Computed values

Formula; Symmetry; Case; Theory; Result; observed
matlockite-type BaFCl; -; -; r2SCAN meta-GGA; "mass per unit volume 4.551 g/cm^3; mean NN distance 2.839 Å; length of lattice vector a 4.400 Å; lattice parameter c 7.228 Å; average of the 4 shortest interatomic distances from the Ba site 2.649 Å"; density = 4.51 g/cm³ (tetragonal, 291 K), a = 4.38, c = 7.23 Å (E01 type, X-ray diffraction)
hexagonal close-packed elemental lithium; -; -; DFT (PBE); "mass per unit volume 0.573 g/cm^3; mean NN distance 3.051 Å; length of lattice vector a 3.056 Å; lattice parameter c 4.978 Å; average of the 12 shortest interatomic distances from the Li site 3.053 Å"; density = 0.544 g/cm³ (hcp, 78 K, X-ray diffraction), a = 3.111 Å (hexagonal)
TaSnTe4; P-6m2, no. 187; -; rev-vdW-DF2; "mass per unit volume 7.678 g/cm^3; mean NN distance 2.945 Å; length of lattice vector a 3.701 Å; lattice parameter c 14.77 Å; average of the 6 shortest interatomic distances from the Sn site 3.079 Å"; -
In2BPSb2; P3m1, no. 156; -; DFT (PBE); "mass per unit volume 5.313 g/cm^3; mean NN distance 2.458 Å; length of lattice vector a 4.186 Å; lattice parameter c 10.61 Å; average of the 4 shortest interatomic distances from the B site 2.454 Å"; -
SnGeS4; P-3m1, no. 164; -; rev-vdW-DF2; "mass per unit volume 4.138 g/cm^3; mean NN distance 2.515 Å; length of lattice vector a 3.562 Å; lattice parameter c 11.67 Å; average of the 3 shortest interatomic distances from the S site 2.515 Å"; -
ZnInAlS4; I-4, no. 82; -; DFT-LDA; "mass per unit volume 3.811 g/cm^3; mean NN distance 2.290 Å; length of lattice vector a 5.202 Å; lattice parameter c 10.80 Å; average of the 4 shortest interatomic distances from the In site 2.444 Å"; -
hafnium(IV) silicate; P-42_1m, no. 113; -; DFT (PBEsol); "mass per unit volume 7.482 g/cm^3; mean NN distance 1.834 Å; length of lattice vector a 4.489 Å; lattice parameter c 5.959 Å; average of the 6 shortest interatomic distances from the Si site 1.826 Å"; HfSiO4 (tetragonal, I41/amd): density = 7 g/cm³ (298 K)
wurtzite InN; P63mc; -; DFT (PBEsol); "mass per unit volume 6.901 g/cm^3; mean NN distance 2.157 Å; length of lattice vector a 3.539 Å; lattice parameter c 5.716 Å; average of the 4 shortest interatomic distances from the In site 2.159 Å"; density = 6.88 g/cm³, a = 3.53, c = 5.7 Å (wurtzite, powder X-ray diffraction)
PtPdSi; F-43m; +1.5% uniaxial strain along [001]; DFT (PBE); "mass per unit volume 11.61 g/cm^3; mean NN distance 2.483 Å; min. Pd–1NN distance 2.483 Å; maximum first-shell bond length around palladium 2.483 Å; average lateral strain -0.878 %"; -
Hf3ZrO8; P1, no. 1; -; DFT (PBE); "mass per unit volume 8.881 g/cm^3; mean NN distance 2.083 Å; length of lattice vector a 5.153 Å; b lattice parameter 5.204 Å; lattice parameter c 5.338 Å; d_avg (Hf site to first-shell neighbours) 2.130 Å"; -
MoLi7; Fm-3m, no. 225; -; DFT (PBEsol); "mass per unit volume 1.671 g/cm^3; mean NN distance 2.939 Å; length of lattice vector a 8.313 Å; average of the 12 shortest interatomic distances from the Li site 2.939 Å"; -
RuNiGeSi; P4mm, no. 99; -; DFT (PBE); "mass per unit volume 8.401 g/cm^3; mean NN distance 2.508 Å; length of lattice vector a 2.962 Å; lattice parameter c 5.869 Å; average of the 13 shortest interatomic distances from the Ni site 2.673 Å"; -
orthorhombic germanium(II) telluride; -; -; rev-vdW-DF2; "mass per unit volume 6.141 g/cm^3; length of lattice vector a 12.00 Å; b lattice parameter 4.213 Å; lattice parameter c 4.282 Å"; GeTe (R3m): density = 6.14 g/cm³
In2Os2O7; Fd-3m, no. 227; -; r2SCAN meta-GGA; "mass per unit volume 9.402 g/cm^3; mean NN distance 2.048 Å; length of lattice vector a 10.07 Å; average of the 2 shortest interatomic distances from the In site 2.180 Å"; -
Sn4CdSTe4; R3m, no. 160; -; DFT (PBE); "mass per unit volume 6.185 g/cm^3; mean NN distance 3.077 Å; length of lattice vector a 4.425 Å; lattice parameter c 53.67 Å; average of the 6 shortest interatomic distances from the Cd site 2.995 Å"; -
rock-salt barium monotelluride; Fm-3m, no. 225; -; DFT-LDA; "mass per unit volume 5.355 g/cm^3; mean NN distance 3.450 Å; length of lattice vector a 6.901 Å; average of the 6 shortest interatomic distances from the Te site 3.450 Å"; density = 5.13 g/cm³ (298 K), a = 7 Å (cF8)
W2MoTaS8; P-6m2; -; PBE+D3(BJ); "mass per unit volume 7.046 g/cm^3; mean NN distance 2.420 Å; length of lattice vector a 3.190 Å; lattice parameter c 24.09 Å; average of the 6 shortest interatomic distances from the Ta site 2.442 Å"; -
K2TaSbO6; P4/mmm, no. 123; -; DFT (PBEsol); "mass per unit volume 6.292 g/cm^3; mean NN distance 2.151 Å; length of lattice vector a 3.984 Å; lattice parameter c 7.931 Å; average of the 6 shortest interatomic distances from the Sb site 1.990 Å"; -
lutetium orthoniobate; P2_1, no. 4; -; DFT (PBEsol); "mass per unit volume 7.992 g/cm^3; mean NN distance 2.012 Å; length of lattice vector a 5.113 Å; b lattice parameter 5.145 Å; lattice parameter c 5.306 Å; angle β between the conventional lattice vectors a and c 98.95 °"; -
HfSi5C5Sn; P3m1; -; DFT (PBEsol); "mass per unit volume 5.341 g/cm^3; mean NN distance 1.963 Å; length of lattice vector a 3.150 Å; lattice parameter c 18.00 Å; average of the 4 shortest interatomic distances from the Hf site 2.764 Å"; -
YAl3InN5; Imm2, no. 44; -; r2SCAN meta-GGA; "mass per unit volume 5.626 g/cm^3; mean NN distance 2.082 Å; length of lattice vector a 3.016 Å; b lattice parameter 4.489 Å; lattice parameter c 15.47 Å; average of the 6 shortest interatomic distances from the Al site 2.112 Å"; -
CoRh2O4; Fd-3m; +1% biaxial strain in the (001) plane; r2SCAN meta-GGA; "mass per unit volume 7.042 g/cm^3; mean NN distance 2.002 Å; min. O–1NN distance 1.981 Å; maximum first-shell bond length around oxygen 2.060 Å; (001) out-of-plane strain -1.158 %"; -
zinc-blende SiSn; -; -; DFT (PBE); "mass per unit volume 4.362 g/cm^3; mean NN distance 2.628 Å; length of lattice vector a 6.069 Å; shortest Sn nearest-neighbor distance 2.628 Å"; -
Cs2AgYCl6; Fm-3m, no. 225; -; DFT (PBE); "mass per unit volume 3.521 g/cm^3; mean NN distance 2.894 Å; length of lattice vector a 10.84 Å; average of the 6 shortest interatomic distances from the Ag site 2.778 Å"; a = 10.693 Å (elpasolite (cubic K2NaAlF6 type), powder X-ray diffraction)